DFT results

When cubic double perovskite BYNO is calculated with WC, the calculated band gap is 3.0 eV. In experiments on it, the band gap is 3.8 eV (powder, diffuse reflectance). When ordered Hg0.5Zn0.5Se in P3m1 (+1% equibiaxial strain in (0001), other strain components zero) is calculated with DFT (r2SCAN) (remark: doubtful: the gap is so narrow that the bands may be crossed or inverted), the calculated band gap is 0.1 eV. When rock-salt PbSe in Fm-3m is calculated with DFT (PBEsol) (remark: doubtful: the gap is so narrow that the bands may be crossed or inverted), the calculated band gap is 0.1 eV. Measurements on it find a band gap of 0.26 eV (NaCl type, at L). We ran DFT (PBEsol) on MnCoW2O8 in P2 (-2.25% axial strain along [001] at fixed cross-section) and found that its calculated band gap is 0.0 eV. We ran PBE0@PBE on AlPN2 in R3m and found that its calculated band gap is 1.5 eV. We ran AM05 on Nb2O5 in Cmmm and found that its calculated band gap is 1.3 eV. Measurements on Nb2O5 (phase not stated) find a band gap of 3.4 eV (n-type). We ran DFT-LDA on TiMoAl6 in P4/mmm and found that its calculated band gap is 0.0 eV. We ran TASK on ordered WS1.75Se0.25 in P3m1 and found that its calculated band gap is 1.0 eV. We ran HSE06@PBE on platinum monosulfide (PtS) in P42/mmc and found that its calculated band gap is 1.6 eV. In the lab, PtS (P42/mmc) shows a band gap of 0.64 eV (tetragonal, B17, polycrystal, thermal gap, p-type). We ran hybrid DFT (HSE06) on an isolated sheet of B2PN and found that its calculated band gap is 2.8 eV. When MgCdSn2O6 in R3 is calculated with HSE06@PBE, the calculated band gap is 3.1 eV. We ran DFT (PBE) on Ir4Pd4GeSi7 in Pm (+1.5% shear strain between [010] and [001]) and found that its calculated band gap is 0.0 eV. We ran DFT (PBE) on HfTiO4 in Pmmm (+2% biaxial strain in the (001) plane) and found that its calculated band gap is 1.8 eV. Experimentally, HfTiO4 (orthorhombic, Pbcn) has an optical gap of 3.42 eV (film, as deposited, indirect allowed transition, XPS Hf:Ti 0.48:0.52, optical absorption). When TaTi2CoSi4 in Pmmm is calculated with MS2, the calculated band gap is 0.0 eV. We ran DFT (PBEsol) on α-quartz silicon dioxide (biaxially strained by -1.2% in the (0001) plane) and found that its calculated band gap is 5.8 eV. Experiment gives unstrained SiO2 (quartz, P3121) a band gap of 9.0 eV (approximate). We ran hybrid DFT (HSE06) on an isolated sheet of BiAsTa2O4S4 (at the lattice parameters of BiPTa2O4S4) and found that its calculated band gap is 3.1 eV.